{"formula": "*SiCl2CH3 → *SiClCH3 + *Cl on t-WSi2(112) (tetragonal phase, Si-terminated)", "xc": "r²SCAN+rVV10//rev-vdW-DF2", "remark": "not checked against measurements", "reaction energy (each species adsorbed separately) [eV]": -0.44}
{"formula": "a-In-Zn-O (cation ratio In:Zn = 1:3)", "case": "In atom (with a share of the trapped electrons; neighbours O at 2.20, 2.21, 2.32 and 2.32 Å; nearest metal Zn at 2.87 Å; 1.9 Å from the defect) at an O vacancy (charge 0; the missing O was bonded to 1 In and 3 Zn; nearest metals Zn at 1.7 Å, In at 1.9 Å, Zn at 1.9 Å, Zn at 2.2 Å and Zn at 3.0 Å)", "xc": "LAK on r²SCAN geometries", "remark": "such values missed their lab check, which had only other elements; a learned potential made the glass; it may ionize in a larger cell", "quadrupole coupling C_Q of ¹¹⁵In [MHz]": -226, "field-gradient asymmetry η": 0.70}
{"formula": "gas-phase electron–Co(O)H collision process yielding the CoO⁺ fragment ion, a neutral H atom and 2 free electrons", "xc": "B2GP-PLYP-D3(BJ)//ωB97X-D3(BJ)", "remark": "not checked against measurements", "thermochemical threshold energy at 0 K [eV]": 11.19}
{"formula": "α-quartz SiO2", "sg": "P3221", "case": "Te on O's site, in its lowest form at each charge", "xc": "DFT-r2SCAN", "remark": "not checked against measurements", "relaxation volume (charge 0) [Å³]": 52.2, "slope of the formation energy with tensile biaxial strain in the (001) plane (charge 0) [meV/%]": -227, "slope of the formation energy with tensile strain under uniaxial stress along [100] (charge 0, minimum over orientations) [meV/%]": -142, "slope of the formation energy with tensile strain under uniaxial stress along [100] (charge 0, maximum over orientations) [meV/%]": -60}
{"formula": "InGaZnO4 (amorphous)", "case": "H atom (no metal; nearest O at 1.99 and 2.55 Å; H at 0.774 Å) at an O vacancy holding two H (charge +1; as H2; the missing O was bonded to 2 In and 1 Ga; nearest metals In at 2.1 Å, Ga at 2.3 Å, In at 3.0 Å, Ga at 3.7 Å and Ga at 3.8 Å)", "xc": "HSE06 on r²SCAN geometries", "remark": "a learned potential made the glass; it may ionize in a larger cell; this form is never the stable one in HSE06", "net s spin on the atom (in its PAW sphere) [electrons]": 0.024}
{"formula": "an O vacancy with added 2 H near the interface of amorphous HfO2 on amorphous SiO2", "case": "0.3 Å into the amorphous HfO2 from interface 1", "xc": "HISS", "remark": "one site in one model; the same calculation in HSE06 missed its lab check", "transition level above valence band of amorphous HfO2 (+2/0) [eV]": 3.42, "transition level above valence band of amorphous HfO2 (0/-2) [eV]": 5.15}
{"formula": "TaAs", "sg": "I4_1md", "case": "freestanding 0.59 nm (001) film, Ta-terminated upper face, dissimilar lower face, 4 atomic layers, 300 K, current flow along the in-plane <100> axis of lower conductance", "xc": "PBEsol on rescaled r²SCAN geometries", "remark": "not checked against measurements", "ballistic conductance per width (Fermi level shifted by -0.2 eV) [G₀/nm]": 4.77, "ballistic conductance per width (Fermi level shifted by -0.1 eV) [G₀/nm]": 3.89, "ballistic conductance per width (Fermi level shifted by +0.1 eV) [G₀/nm]": 3.54, "ballistic conductance per width (Fermi level shifted by +0.2 eV) [G₀/nm]": 4.22}
{"formula": "reaction Ru(C6H6)(tmm)(g) + 2 CH3OH(g) → Ru(s) + 5 C2H4(g) + 2 CO(g)", "case": "tmm: trimethylenemethane", "xc": "rev-vdW-DF2", "remark": "this method missed its lab check, putting depositions too far uphill", "electronic reaction energy [eV]": 2.68, "reaction free energy with each gas at 1 bar (200 °C) [eV]": -0.90, "reaction free energy with each gas at 1 bar (300 °C) [eV]": -1.56, "reaction free energy with each gas at 1 bar (400 °C) [eV]": -2.22}
{"formula": "gas-phase reaction Sn(OtBu)4 + NH3 → Sn(NH2)(OtBu)3 + tBuOH", "xc": "r²SCAN-D4//PBE0-D3(BJ)", "remark": "not checked against measurements", "reaction enthalpy at 298 K [kJ/mol]": 36.3}
{"formula": "wurtzite GaN with Be on 4.17% of the cation sites and Ti on 4.17% of the cation sites", "case": "stress-free, one quasi-random Ga44Be2Ti2N48 cell", "xc": "DFT-PBEsol", "remark": "not checked against measurements", "lattice constant a [Å]": 3.173, "lattice constant c [Å]": 5.160}
{"formula": "wurtzite CdS", "sg": "P6_3mc", "case": "magnesium dopant on a cadmium site", "xc": "r²SCAN+rVV10 with HSE06 band edges", "only stable charge [e]": 0.00}
{"formula": "Cl-covered Ge(001)-2×1", "case": "reaction SiH3(g) + Cl* → SiH3Cl(g) (abstraction by a radical) at a surface Ge atom, 2.56 nm² slab cell", "xc": "rev-vdW-DF2//r²SCAN+rVV10", "remark": "not checked against measurements; an electron probably moves on adsorption; the surface has already gained unpaired spins", "adsorption energy before reaction (negative if bound) [eV]": -1.01}
{"formula": "180° domain boundary on (11-20) in wurtzite InN", "case": "armchair boundary between domains of opposite polarity", "xc": "DFT-PBEsol", "remark": "not checked against measurements; one structure has almost no gap", "wall energy [mJ/m²]": 239, "barrier for the whole wall to move one step [mJ/m²]": 201.7}
{"formula": "wurtzite GaN", "sg": "P6_3mc", "case": "nitrogen self-interstitial, M_tot = 1 μ_B at q = +2, M_tot = 2 μ_B at q = +1", "xc": "DFT-r2SCAN", "remark": "one charge would lose its carrier to a band; from an extrapolated curve; such values missed their lab check", "relaxation energy (charge +2, from the geometry of charge +1) [eV]": 0.68, "Huang Rhys factor (charge +2, from the geometry of charge +1)": 18}
{"formula": "V3CAs", "sg": "Cmcm", "case": "axes a < c < b", "xc": "DFT-r2SCAN", "lattice constant a [Å]": 3.129, "lattice constant b [Å]": 10.023, "lattice constant c [Å]": 7.636, "observed": "a = 3.128, b = 10.14, c = 7.699 Å (diffraction, on the paper's own axes)"}
{"formula": "two-atom system of uncharged Mg and Zn in free space", "case": "collision treated classically, repulsive wall only, lowest state found, as a function of relative translational energy", "xc": "scalar-relativistic MP2", "remark": "not checked against measurements", "momentum-transfer cross section (at 100 eV) [Å²]": 2.90, "momentum-transfer cross section (at 300 eV) [Å²]": 1.71, "momentum-transfer cross section (at 1000 eV) [Å²]": 0.823, "momentum-transfer cross section (at 3000 eV) [Å²]": 0.377}
{"formula": "gas-phase reaction AlH2(N(CH3)2) → AlH(N(CH3)2) + H", "xc": "optB88-vdW//PBE0-D3(BJ)", "remark": "not checked against measurements", "reaction enthalpy at 298 K [kJ/mol]": 350.4}
{"formula": "gaseous AlH(SiH3)", "case": "name: hydrido(silyl)aluminium", "xc": "ωB97M-V//ωB97X-D3(BJ)", "change in the cation's energy on relaxing from the neutral's geometry [eV]": -0.86, "change in the anion's energy on relaxing from the neutral's geometry [eV]": -0.47}
{"formula": "boron- and yttrium-codoped wurtzite AlN, with 12.5% and 12.5% of cation sites occupied, respectively", "case": "zero stress, one Al36B6Y6N48 special quasirandom structure (SQS), single-domain", "xc": "r²SCAN+rVV10", "remark": "not checked against measurements", "piezoelectric constant e33 [C/m²]": 1.63, "piezoelectric constant e31 [C/m²]": -0.63, "piezoelectric constant e15 [C/m²]": -0.44, "piezoelectric constant e31,f of a clamped film [C/m²]": -1.34}
{"formula": "gaseous Ge(OH)", "case": "name: hydroxogermanium", "xc": "CCSD(T)//ωB97X-D3(BJ)", "remark": "not checked against measurements", "vertical ionization energy [eV]": 7.13, "adiabatic ionization energy [eV]": 6.87, "vertical electron affinity [eV]": 0.50, "adiabatic electron affinity [eV]": 0.61, "anion vertical detachment energy [eV]": 0.72}
{"formula": "amorphous SiN:H network in which H makes up 20% of the atoms (Si44N62H26 cell)", "case": "one CO2 molecule, most stable site in a single supercell, center 1.74 Å from the nearest unperturbed host atom, shortest guest–host distance d(O–H) = 1.97 Å", "xc": "PBE0-D3(BJ) on r²SCAN+rVV10 geometries", "remark": "not checked against measurements; the glass is a bond-switching model; for the intact gas, which may also react with the glass", "solution energy (from the free gas, negative if bound) [eV]": 0.34}
{"formula": "magnesium impurity at the CSL Σ5 (210)[001] symmetric tilt boundary in fcc iridium", "case": "solute concentration at the boundary of 1 atom/0.83 nm²", "xc": "DFT-r2SCAN", "remark": "only its sign was checked against measurements; the fracture surfaces are metastable", "Rice-Wang change in the work of separation per solute atom (negative if embrittling) (solute at its most stable site on either fracture surface) [eV]": -1.18, "change in the work of separation per area (solute at its most stable site on either fracture surface) [J/m²]": -0.23}
{"formula": "a free-standing (011) film of 8 cation layers cut from polar orthorhombic (Pca21) Hf0.5Zr0.5O2", "case": "polar axis c, Hf and Zr in alternate planes, with 3 × (O replaced by 2 F) on each face per 37 Å² cell", "xc": "LDA on r²SCAN+rVV10 geometries", "remark": "not checked against measurements", "energy of the crystal that it was cut from relative to the bulk monoclinic (P21/c) phase [meV per cation]": 43.3, "vacuum level at the polarization's positive face minus that at its negative face [eV]": -1.09}
{"formula": "OH on the fully Si–H terminated 4H-SiC(0001) surface", "case": "coverage 1.02 per nm², reacted: OH2 (with H from the surface, unbound)", "xc": "HSE06-D3//r²SCAN+rVV10", "remark": "not checked against measurements; other products may be lower", "reactive adsorption energy from the gas (negative if exothermic) [eV]": -1.46}
{"formula": "amorphous Ga2O3", "case": "O atom (neighbours Ga at 1.79 Å (which has 3 O), Ga at 1.90 Å (5 O), Ga at 2.21 Å (5 O); 2.64 Å from the defect) at an O vacancy holding one H (charge 0; as H on metal; the missing O was bonded to 3 Ga; nearest metals Ga at 1.1 Å, Ga at 1.8 Å, Ga at 3.0 Å, Ga at 3.5 Å and Ga at 3.7 Å)", "xc": "LAK on r²SCAN geometries", "remark": "not checked against measurements; a learned potential made the glass; this form is never the stable one in HSE06", "isotropic ¹⁷O hyperfine coupling [MHz]": -39.8, "principal ¹⁷O hyperfine value (smallest in size) [MHz]": -21.6, "principal ¹⁷O hyperfine value (middle in size) [MHz]": -23.0, "principal ¹⁷O hyperfine value (largest in size) [MHz]": -74.8}
{"formula": "CH3CHCH2_ads → CH3CHCH_ads + H_ads on aluminum-terminated RuAl(100)", "xc": "rev-vdW-DF2", "remark": "not checked against measurements", "reaction energy (each species adsorbed separately) [eV]": 0.48}
{"formula": "first transition state (TS1) for breaking the Si-N bond of the Si3N4 model cluster Si(NHSiH3)(OH)2-NHSiH3 with H3PO4 in water", "case": "3 further explicit waters, etchant at 1 mol/L, associative path; at this point: Si-O forms", "xc": "ωB97M-V/SMD//B3LYP-D4", "Si-N Wiberg bond order (bond to the leaving group)": 0.52, "intrinsic atomic orbital charge on the central Si [e]": 1.85, "intrinsic atomic orbital charge on the leaving N [e]": -0.94, "Si-O Wiberg bond order (forming bond)": 0.09}
{"formula": "gaseous SnF3Br", "case": "name: bromotrifluorotin", "xc": "ωB97X-D3(BJ)", "zero-point energy [eV]": 0.191, "lowest harmonic wavenumber [cm-1]": 112, "highest harmonic wavenumber [cm-1]": 678}
{"formula": "amorphous HfO2 with 6.7 OH per nm²", "case": "reaction O-H* + HfCp2Me2 → O-Hf(C5H5)Me2* + CpH (HfCp2Me2 = bis(cyclopentadienyl)dimethylhafnium) at a full inhibitor layer of acetylacetone (enol) (bound by Hacac + OH* → C5H7O2* + H2O; 3.3 per nm²), less one molecule per cell,, 1.19 nm² cell", "xc": "rev-vdW-DF2//r²SCAN+rVV10", "remark": "not checked against measurements; from a constrained structure, not a true saddle; one patch of a glass that a learned potential made", "transition-state energy (relative to the separated reactants) [eV]": 3.68, "activation barrier (from the adsorbed state) [eV]": 4.21, "shift of the transition-state energy by the inhibitor (inhibited less uninhibited surface, each at its best site) [eV]": 3.45}
{"formula": "the reaction CH2CH* → CH2C* + H* on Si-terminated TiSi(210) (axes b < c < a)", "xc": "optB88-vdW//rev-vdW-DF2", "remark": "not checked against measurements", "reaction energy (each species adsorbed separately) [eV]": 0.31}
{"formula": "gas-phase reaction between SiH2I2 and CH3 yielding SiH2I and CH3I by abstraction", "xc": "collision-limit rate theory on ωB97M-V//ωB97X-D3(BJ)", "remark": "no saddle was found, and the real rate may be far lower; a second search found a slower path, over a saddle", "log10 of an upper bound on the reaction probability per collision (100 °C, high-pressure limit)": -9.0, "log10 of an upper bound on the reaction probability per collision (200 °C, high-pressure limit)": -7.0, "log10 of an upper bound on the reaction probability per collision (300 °C, high-pressure limit)": -5.8, "log10 of an upper bound on the reaction probability per collision (400 °C, high-pressure limit)": -4.9}
{"formula": "SiF2 + rearranged NiPr2⁺ + 2e⁻ channel in the electron ionization of gas-phase SiF2(NiPr2)", "xc": "r²SCAN-D4//ωB97X-D3(BJ)", "remark": "not checked against measurements", "thermochemical threshold energy at 0 K [eV]": 7.37}